First-principles data

crystal & space group & system & experiment & functional & remark & result \\
\hline
MnZn & Pm-3m & - & Mn0.50Zn0.50 (alloy, β1, CsCl type, Pm-3m): ordered moment = 3.4 μB (for Mn, canted, total Mn moment, neutron diffraction) & PBE & not the ground state & D(E) averaged from about 0.2 eV below to about 0.2 eV above E_F 0.532 states/eV per atom; average Fermi velocity 2.779 10⁵ m/s; largest local magnetic moment (spin contribution) 2.822 μ_B \\
Mo3N4Ti & P-3m1 & - & - & LDA & - & atomic volume 9.6 Å³/atom \\
MnNiZn2Te4 & Pmm2 & -1% biaxial strain in the (001) plane & - & PBE & doubtful & atomic volume 28.1 Å³/atom \\
BaO9Sn3Sr2 & P4/mmm & (001) in-plane biaxial strain of -3% & - & PBEsol & - & average electron effective mass 0.22 mₑ \\
GaIn3Se3Te & P3m1 & under +2.25% shear between [11-20] and [1-100] & - & PBE+D3(BJ) & - & energy difference ΔE with respect to the unstrained lattice 1.014 meV atom⁻¹; shear stress 0.485 GPa \\
SnSrHf2O6 & Amm2 & - & - & LDA & - & atomic volume 13.6 Å³/atom \\
AlO3Sc & C2/m & - & - & RPBE & - & average electron effective mass 1.47 mₑ \\
BiCs3I9Sb & P3m1 & - & - & HSE06@PBE & - & computed E_g^dir 2.339 eV \\
Mg2CdZnO4 & Pm & +1.12% shear strain between [001] and [010] & - & PBEsol & - & computed E_g^dir 1.085 eV \\
In4S2SeTe & Pm & - & - & PBEsol & without LO-TO splitting & highest-frequency Γ mode without LO–TO splitting 288 1/cm \\
CNbPbSn & R3m & - & - & vdW-DF-C09 & - & computed bandgap 0.00 eV \\
HfSeTe & - & two-dimensional structure & - & PBE & doubtful & electron affinity (EA) 4.91 eV \\
O4Rb2W & C2/m & (001) in-plane biaxial strain of +2.25% & - & PBEsol & - & largest O–ligand distance in the first coordination shell 1.785 angstrom; ε_⊥ (normal to the (001) plane) -1.054 % \\
Cu5W & P6322 & - & - & EAM (force field) & - & atomic volume 12.5 Å³/atom \\
θ-NTa & - & +0.8% uniaxial strain parallel to [1-100] & unstrained NTa (P-6m2): volume = 10.78 Å³/atom (diffraction) & PBEsol & - & atomic volume 10.7 Å³/atom \\
CdZr & P4/nmm & in the unit cell of ZrAg & - & PBEsol & - & mean nearest-neighbour (NN) spacing 2.912 angstrom; average distance from the Cd site to its 14 nearest neighbors 3.115 angstrom \\
Ba2TiPbO6 & Amm2 & -1.5% biaxial strain in the (001) plane & - & r2SCAN & - & largest Ba–ligand distance in the first coordination shell 3.007 angstrom; ε_⊥ (normal to the (001) plane) 1.118 % \\
MoS5SeW2 & - & two-dimensional structure, uniaxial strain ε_xx = +1%, x ∥ shortest lattice vector & - & PBEsol & doubtful & valence band maximum below the vacuum level 5.83 eV \\
O6Si2Sn & C222 & (001) in-plane biaxial strain of +4.5% & - & PBEsol & - & largest O–ligand distance in the first coordination shell 1.641 angstrom; ε_⊥ (normal to the (001) plane) -6.380 % \\
AlTi & Pmmm & P4/mmm ordering & - & SCAN & doubtful: it includes the strain energy of another functional's geometry & energy relative to the ordered Pmmm structure -234.4 meV atom⁻¹ \\
As2Cd2Sr & P-3m1 & (0001) in-plane biaxial strain of -1.2% & - & PET-MAD-S 1.6 (machine-learned potential) & - & softest optical mode frequency at q = 0 (negative if unstable) 63.17 1/cm \\
C2Mn5 & C2/c & (001) in-plane biaxial strain of +3% & - & PW91 & - & D(E) averaged from about 0.4 eV below to about 0.4 eV above E_F 1.141 states/eV per atom \\
Al2Co & I4/mmm & - & - & PBE & - & bare c-axis plasma frequency ω_p,c 2.821 eV; (ρλ)_avg over directions 14.99 10⁻¹⁶ Ω m²; in-plane ρλ product 13.07 10⁻¹⁶ Ω m²; out-of-plane (c-axis) ρλ product 21.22 10⁻¹⁶ Ω m²; Voigt-Reuss-Hill Poisson ratio ν_VRH 0.303 \\
Ga9In2N12Y & P1 & - & - & r²SCAN+rVV10 & - & computed E_g^dir 1.506 eV \\